First-principles data

Compound & Symmetry & System & experimental value & Method & Remark & Result \\
\hline
Pt2S3Te & P3m1 & - & - & LDA & doubtful: it relaxed to a cell whose proportions differ from the given one's by over 8% & density of states within about 0.2 eV of the Fermi level 0.278 states/eV per atom \\
Ag$_{3}$ZrS$_{4}$ & P$\bar{4}$3m & - & - & HSE06 & - & density of states within about 0.2 eV of the Fermi level 0.541 states/eV per atom \\
CuAg$_{9}$ & P4/m & - & - & PET-OMAD-S (machine-learned potential) & - & lowest optical phonon at the zone centre (negative if imaginary) 83.88 cm⁻¹ \\
Ag$_{5}$V & P2/m & at 1.5 gigapascals & - & r2SCAN & - & longest distance from V to its first shell of neighbours 2.894 Å; change in volume -1.391 % \\
Sn$_{8}$SiC$_{7}$ & P3m1 & at 2 gigapascals & - & LAK & - & density of states within about 0.4 eV of the Fermi level 0.236 states/eV per atom \\
CrCo$_{2}$CuO$_{4}$ & C2/m & - & - & r2SCAN & - & theoretical band gap 0.00 eV \\
ZrCuF$_{6}$ & P$\bar{1}$ & - & - & r2SCAN & - & energy of formation -3.19 eV/atom \\
MgTi$_{3}$ & Pm$\bar{3}$m & - & - & r2SCAN & - & lowest optical phonon at the zone centre (negative if imaginary) 169.3 cm⁻¹ \\
Al$_{3}$InNAs$_{3}$ & Pmm2 & - & - & MACE-MPA-0 (machine-learned potential) & - & elastic Debye temperature 306.4 K \\
Nd3FeAlS7 & P63 & - & - & PBE & - & volume 21.6 Å³/atom \\
Y$_{4}$Ba$_{3}$O$_{9}$ & R3 & ε$_{biax}$ = +1% in the (10$\bar{1}$0) plane & unstrained Y4Ba3O9 (R3): band gap = 5.59 eV (powder, diffuse reflectance) & HSE06 & - & theoretical smallest direct gap 4.903 eV \\
NbBaP$_{2}$ & R$\bar{3}$m & - & - & PET-MAD-S 1.6 (machine-learned potential) & - & elastic constant C44 73.69 GPa; Poisson's ratio (Hill average) 0.236; longitudinal speed of sound in a polycrystal 5.472 km/s; transverse speed of sound in a polycrystal 3.218 km/s; elastic Debye temperature 375.7 K \\
Mn$_{2}$CuSrF$_{8}$ & Cmmm & - & - & PBEsol+DMFT & - & theoretical band gap 6.36 eV \\
Y$_{5}$Si$_{2}$O$_{12}$ & C2/m & - & - & BEEF-vdW & - & density of states within about 0.4 eV of the Fermi level 0.555 states/eV per atom \\
tetragonal GdCo$_{2}$Ge$_{2}$ & I4/mmm & - & - & PET-OMat-S (machine-learned potential) & not the ground state; without LO-TO splitting & top optical phonon 289 cm-1 \\
Sr3Ga2As4 & C2/m & +0.5% uniaxial strain along [010] & - & r2SCAN & - & longest distance from As to its first shell of neighbours 2.644 Å; mean transverse strain 0.005 % \\
AgCN & R3m & ε$_{biax}$ = +1% in the (11$\bar{2}$0) plane & - & evGW0@r²SCAN & - & theoretical smallest direct gap 6.663 eV \\
Al5P4As & R-3m & - & - & PBEsol & - & elastic constant C33 156.3 GPa; elastic constant C44 60.59 GPa; Poisson's ratio (Hill average) 0.287; longitudinal speed of sound in a polycrystal 7.140 km/s; transverse speed of sound in a polycrystal 3.904 km/s; elastic Debye temperature 510.6 K \\
ordered Cd$_{0.2}$Hg$_{0.2}$Zn$_{0.6}$Se & R3m & - & - & r²SCAN-L & doubtful: it includes the strain energy of another functional's geometry & energy of formation -0.62 eV/atom \\
Cd$_{2}$BaLi$_{2}$Ge$_{2}$ & R$\bar{3}$m & - & - & r2SCAN & - & density of states within about 0.2 eV of the Fermi level 0.219 states/eV per atom \\
CoTaSi & R$\bar{3}$m & - & - & PBEsol & - & bulk modulus 196 GPa \\
TaZr$_{5}$ & P$\bar{6}$2m & same cell size and shape as Ti$_{5}$Ta & - & LDA & - & density of states within about 0.2 eV of the Fermi level 1.198 states/eV per atom \\
Ir$_{4}$Zr$_{3}$Ge$_{4}$ & Immm & - & - & PBEsol & - & energy of formation -0.77 eV/atom \\
alpha-NbO$_{2}$ & - & - & band gap = 0.88 eV & PBEsol & - & theoretical band gap 0.40 eV \\
C$_{6}$H$_{5}$ClN$_{2}$ & P$\bar{1}$ & - & - & r²SCAN+D3(BJ) & doubtful & mean electron mass 8.54 m_e \\
Fe$_{2}$Lu$_{2}$O$_{3}$Se$_{2}$ & I4/mmm & - & - & MACE-MPA-0 (machine-learned potential) & - & bulk modulus 74 GPa \\
PtLaPO & P4/nmm & - & - & MACE-MPA-0 (machine-learned potential) & doubtful: it relaxed to a cell whose proportions differ from the given one's by over 8% & shear modulus (Hill average) 36.34 GPa; Young's modulus (Hill average) 97.70 GPa; elastic constant C11 179.1 GPa; elastic constant C12 69.01 GPa; elastic constant C13 74.83 GPa; elastic constant C33 148.9 GPa \\
CoUSr$_{2}$O$_{6}$ & Fm$\bar{3}$m & - & - & HSE06 & - & energy of formation -2.73 eV/atom \\
CuAuSb & F$\bar{4}$3m & - & - & r2SCAN & - & density 10.35 g/cm³; mean distance to the nearest neighbour 2.711 Å; lattice constant a 6.260 Å; mean distance from the Cu site to its 4 nearest neighbours 2.711 Å \\
IrMnTi & Imma & - & - & PET-OMat-S (machine-learned potential) & without LO-TO splitting & top optical phonon 326 cm-1 \\
Zn$_{2}$RaP$_{2}$ & P$\bar{3}$m1 & - & - & PET-MAD-S 1.6 (machine-learned potential) & - & shear modulus (Hill average) 34.88 GPa; Young's modulus (Hill average) 86.81 GPa; elastic constant C11 101.0 GPa; elastic constant C12 26.33 GPa; elastic constant C13 32.61 GPa; elastic constant C33 128.5 GPa \\
CoMn$_{2}$Cr & Fm$\bar{3}$m & ε$_{biax}$ = +2.4% in the (110) plane & - & r2SCAN & - & volume 13.3 Å³/atom \\